First-principles data

| Crystal | Space group | Case | Method | Remark | Theoretical E_gap [eV] | measured |
|---|---|---|---|---|---|---|
| Al3BN4 | P3m1 | P = 6 GPa | HSE06@PBE | - | 5.98 | - |
| PbMgS2 | R3m | at 6 GPa | DFT-LDA | - | 0.74 | - |
| BaAg2Se2 | P-3m1 | - | HSEsol | - | 1.47 | - |
| RbBr2Cl | P4/mmm | - | GW (G₀W₀@LDA) | - | 3.70 | - |
| InGa4N5 | I-4 | - | GGA-PBE | - | 1.28 | InGa4N5 (alloy, P63mc): band gap = 2.66 eV (film, 45 nm, band-edge photoluminescence peak) |
| AlInN2 | R-3m | - | GGA-PBE | - | 1.57 | Al0.5In0.5N (alloy, wurtzite, P63mc): optical gap = 2.56 eV (film, sputtered on sapphire, degenerate n-type 10^20-10^21 cm-3, Burstein-Moss shifted) |
| Cd2HgTe3 | I-4m2 | biaxial ε_∥ = -1.6%, (001) plane | HSE06@PBE | doubtful: the k-mesh, or the interpolation on it, may be too coarse | 0.92 | - |
| BiSb3Se3Te3 | - | isolated sheet | HSE06@PBE | - | 1.01 | - |